Simulation summary

Compound, Symmetry, System, measured, Functional, Remark, Work function [eV]
D024 TiPt₃(0001), P6₃/mmc, t_film = 6.7 Å, "TiPt3 (Pm-3m): work function = 5.02 eV (single crystal, (111) face, ultraviolet photoelectron spectroscopy)", HSE06, -, 5.26
Au2 Cu1(001), I4/mmm, t_film = 11.0 Å, -, PBEsol, doubtful, 5.12
Be2 Hf1(112̄0), P6/mmm, t_film = 3.8 Å, -, r2SCAN, -, 4.24
In2 Pd1 Zr1(110), P4/mmm, t_film = 9.1 Å, -, r2SCAN, -, 4.17
Cu1 Ge2 La1 Ni1(100), P4/nmm, t_film = 6.3 Å, -, vdW-DF2, -, 4.14
CaIr2B2, Fddd, "(010) surface, 4.6 Å film", -, HSE06, -, 4.37
Pd3AuZn, C2/c, "(001) surface, 9.0 Å film", -, r2SCAN, -, 5.05
Co2 Ge4 La3(010), C2/m, t_film = 4.2 Å, -, HSE06, -, 2.92
Os1 Sb1 Ta1(110), F4̄3m, t_film = 6.5 Å, -, r2SCAN, -, 4.34
Hf3 Si1(100), I4/mmm, t_film = 8.2 Å, -, SCAN+rVV10, -, 4.02
Co1 Rh2 Se6, -, "(100)-oriented slab, film thickness ~9 Å, plane indexed on the ordered lattice", -, r2SCAN, -, 5.03
B1 Pd6 Y2(0001), R3̄m, t_film = 13.9 Å, -, HSE06, -, 4.30